Calculated properties

1. cubic Laves phase TiCr2 (210), ISPIN = 1: r2SCAN meta-GGA work function Φ 3.9 eV
2. Ca4Cu3Ga (Pmm2, #25): DFT (PBEsol) total magnetic moment per atom 0.0 μ_B/atom
3. HoTa3O9 (P21/m, #11): r2SCANh ΔH_f -3.3 eV atom⁻¹
4. MgSb2O6 (P42/mnm, #136): HSE06 hybrid DFT ΔH_f -1.8 eV atom⁻¹; vs experiment: formation enthalpy -1743 kJ/mol, or -2.007 eV/atom (bystromite (tetragonal), powder, 298.15 K, high-temperature oxide melt solution calorimetry)
5. antifluorite Na2Te: HSE06 hybrid DFT theoretical energy band gap 2.9 eV
6. Mn4GaAl5 (P4/mmm): r2SCAN, from the optical spectrum ω_p,intra 3.89 eV
7. MgBeGe2P4 (I-4): derived from AMSET without the carriers' screening of phonons (r2SCAN's bands fitted to HSE06's, with spin-orbit coupling), and from the phonons' Boltzmann equation (r2SCAN) p-type zT_max at 900 K with κ_lat extrapolated from 300 K 0.43
8. Zn2GaO2N (Cmc21, #36), temperature: 300, mass of: Ga, mass: 112.4: Boltzmann equation in r2SCAN, with Ga's mass set to 112.4 orientation-averaged phonon thermal conductivity at 300 K from the Boltzmann transport equation using r²SCAN and a modified mass for one element 38.55 W/m·K, phonon thermal conductivity κ_ph in the highest-κ direction at 300 K, from the Boltzmann equation with r2SCAN and a modified mass for one element 43.48 W/m·K, κ_lat along the lowest-conductivity axis (T = 300 K, BTE, r²SCAN, mass of one atomic species changed) 34.20 W/m·K, ratio of κ_ph along the most conductive direction to that along the least conductive at 300 K with one element assigned a different mass (Boltzmann transport, r²SCAN meta-GGA) 1.27, direction-averaged κ_L at 300 K without isotope scattering (r2SCAN phonon BTE, modified atomic mass for one element) 40.73 W/m·K, mean phonon Γ/ω at 300 K (r2SCAN BTE, atomic mass of one species altered) 0.90 %
9. NbAs (Pnma): r2SCAN meta-GGA shear modulus G 78 GPa, Young's modulus E 198 GPa
10. Pd6Si (Cmcm), (100) surface: r2SCAN meta-GGA specific surface energy 1.5 J/m²
11. filled skutterudite CaOs4Sb12: r2SCAN meta-GGA ΔH_f -0.2 eV atom⁻¹
12. Co3Ga2Ge (Cmmm): r2SCAN, from the Fermi surface mean plasma frequency 5.51 eV
13. Zn3WN4 (Pmn21): Boltzmann equation in r2SCAN off-diagonal share of the lattice thermal conductivity at 300 K from r2SCAN Boltzmann transport 0.00 %, ratio of maximum to minimum directional lattice thermal conductivity at 300 K from the Boltzmann transport equation with the r2SCAN functional 1.24, smallest eigenvalue of the κ_L tensor at 300 K (r2SCAN-BTE) 33.02 W/m·K, mean relative phonon linewidth at 300 K (BTE, r2SCAN) 0.60 %, Tr(κ_L)/3 (r2SCAN, T = 300 K) 37.0 W/m·K
14. CaZnSi2As4 (I-4, #82): HSE06 hybrid DFT theoretical direct band gap 1.10 eV, calculated density 3.96 g/cc, energy above the lowest-energy combination of other phases 158 meV atom⁻¹
15. Bi3SbSe6 (001) (P21/m, #11): r2SCAN+rVV10 specific surface energy 0.3 J/m²
16. Ti3GeO8 (C222, #21): r2SCAN meta-GGA CBM effective mass 1.05 m_e
17. Ag2CdSnSeS3 (Pc): r2SCAN+rVV10 ΔH_f -0.4 eV atom⁻¹
18. L12 TiIr3 (Pm-3m): r2SCAN meta-GGA shear modulus G 184 GPa, Young's modulus E 463 GPa
19. Bi3Se4Br (C2/m, #12): r2SCAN+rVV10 atomic volume 29 A^3/atom
20. Ag2SiTe2Se (100) (Cmc21, #36): r2SCAN meta-GGA specific surface energy 0.1 J/m²
21. SiSeS (100) (P21/c, #14): r2SCAN meta-GGA ionization energy 6.5 eV
22. FeAl3Si2 (I4cm, #108): r2SCAN meta-GGA calculated density 3.74 g/cc, energy above the lowest-energy combination of other phases 38 meV atom⁻¹, cohesive energy E_c 4.26 eV atom⁻¹, total DOS at the Fermi energy 0.19 per eV per atom
23. rock-salt ScBi (Fm-3m): Eliashberg theory (on r2SCAN's linear response, with PBEsol's spin-orbit correction) Sommerfeld coefficient γ (r2SCAN, SOC-corrected where applicable) 0.92 mJ/(mol K²), anisotropic Eliashberg Tc with the r2SCAN functional (incl. SOC correction, if any) 0.0 K, λ_ep 0.11, r2SCAN superconducting transition temperature from isotropic Eliashberg theory including any spin-orbit correction 0.0 K, λ_ep⟨(ħω)²⟩ in r²SCAN, including any correction for spin–orbit coupling 38 meV², logarithmically averaged phonon energy ħω_log 14.6 meV
24. HfPd5 (Cmmm): r2SCAN meta-GGA calculated density 12.64 g/cc, energy above the lowest-energy combination of other phases -16 meV atom⁻¹, cohesive energy E_c 5.12 eV atom⁻¹, total DOS at the Fermi energy 0.29 per eV per atom